Al2BPAs2 [P3m1], (11-20) surface, 9.4 Å film; HISS+SOC; computed bandgap: 1.29 eV
(11-20) SrTe surface [#194], 11.5 Å film; sX-LDA; computed bandgap: 2.12 eV; vs observed: bulk SrTe (Fm-3m): smallest direct gap 3.6 eV (optical spectroscopy)
sanguite (KCuCl3) [P21/c], (010) surface, 13.7 Å film; DFT-HSE06 (remark: not the ground state); computed bandgap: 2.81 eV
Sc3Zn4Al2 [C2/m], (110) surface, 7.7 Å film; r2SCAN+D3(BJ)-ATM; computed bandgap: 0.00 eV
(110) TaIrSi surface [#62], 8.1 Å film; DFT-HSE06; computed bandgap: 0.00 eV
(010) Ge5S2SeTe2 surface [#8], 4.0 Å film; HISS; computed bandgap: 1.56 eV
CuGa2AsTe2 [F222]; vdW-DF2; computed bandgap: 0.00 eV
Pd2InAl [P4/mmm]; MVS; computed bandgap: 0.00 eV
Bi4S5Se [C2/m], (010) surface, 6.1 Å film; DFT-HSE06; computed bandgap: 1.29 eV
(110) Ca2YAg surface [#99], 12.9 Å film; DFT-HSE06; computed bandgap: 0.00 eV
YInBi2 [#123]; r2SCAN+rVV10; computed bandgap: 0.00 eV
(100) Rh2AgSn2 surface [#127], 11.3 Å film; BEEF-vdW; computed bandgap: 0.00 eV